Computed values

## wurtzite gallium mononitride (P6₃mc, #186)
GGA-PBEsol results
remark: without LO-TO splitting
highest phonon wavenumber at q = 0 (without LO–TO splitting): 678 cm-1
lab value: highest zone-centre phonon 692 cm⁻¹ (300 K, inelastic x-ray scattering)

## CsCl-type AgLa, +1% biaxial strain in the (001) plane
GGA-PBE results
remark: without LO-TO splitting
highest phonon wavenumber at q = 0 (without LO–TO splitting): 94 cm-1